Computed values

compound	symmetry	case	theory	remark	top zone-centre optical mode [cm^-1]	experimental value
CsK2I3	P-3m1, No. 164	-	DFT-r2SCAN	without LO-TO splitting	124	-
Pd4AuSn	C2/m, No. 12	-	DFT-HSE06	without LO-TO splitting	198	-
Pt5Rh	P-62m, No. 189	-	DFT-PBEsol	without LO-TO splitting	194	-
TlIO3	R3m, No. 160	-	DFT-r2SCAN	without LO-TO splitting	751	-
LiTl2AlCl6	Fm-3m, No. 225	-	SevenNet-0 (machine-learned potential)	without LO-TO splitting	320	-
Mg2In	Immm, No. 71	-	DFT-r2SCAN	without LO-TO splitting	241	-
AsS2	C2, No. 5	-	PET-OMat-S+D3(BJ) (machine-learned potential)	without LO-TO splitting	485	-
RbAgZnS2	C2/c	on the lattice of RbNaZnS2	DFT-PBEsol	without LO-TO splitting	288	-
InCuS2	P3m1	-	DFT-r2SCAN	without LO-TO splitting	356	InCuS2 (I-42d): highest zone-centre phonon 328 cm⁻¹ (infrared spectroscopy)
MgHgZn2S4	P3m1	-	DFT-r2SCAN	without LO-TO splitting	380	-
D022 NbAl3	-	-1.5% uniaxial strain along [100]	DFT-PBEsol	without LO-TO splitting	367	-
SrLuAgSe3	Cmcm, No. 63	-	MACE-MPA-0 (machine-learned potential)	without LO-TO splitting	184	-
CS2	Cmce, No. 64	at 3 GPa	r2SCAN+D3(BJ)	without LO-TO splitting	1578	CS2 (Cmce) at ambient pressure: highest zone-centre phonon 1530 cm⁻¹ (ATR infrared)
Zn2SiGeSe6	R3	-	optPBE-vdW	without LO-TO splitting	330	-
AuHg2AlS4	I-42m	on the lattice of AgHg2AlS4	DFT-HSE06	without LO-TO splitting	412	-
Nd3BaN	Pm-3m, No. 221	-	PET-OMat-S (machine-learned potential)	without LO-TO splitting	192	-
CoMn3B2	Fmm2, No. 42	on the lattice of PdMn3B2	DFT-r2SCAN	without LO-TO splitting	497	-
VNbMo4	P-3m1, No. 164	-	HSEsol	without LO-TO splitting	311	-
Ti4ZnCoN2	Amm2, No. 38	+1.2% biaxial strain in the (010) plane	PET-OMat-S (machine-learned potential)	without LO-TO splitting	599	-
Nb3W2	I4/mmm, No. 139	-	DFT-r2SCAN	without LO-TO splitting	247	-
Ca2H2BrI	P4mm, No. 99	-	PBEsol+D3(BJ)	doubtful: it relaxed to a cell whose proportions differ from the given one's by over 8%; without LO-TO splitting	1010	-
BaSrMgAs2	Cmc2_1, No. 36	-	PET-OMAD-S+D3(BJ) (machine-learned potential)	without LO-TO splitting	281	-
Ca2In2S5	P-3m1, No. 164	+1.6% biaxial strain in the (0001) plane, other dimensions held	vdW-DF2	without LO-TO splitting	358	-
Ag2B	Pnnm, No. 58	-	DFT-PBEsol	without LO-TO splitting	470	-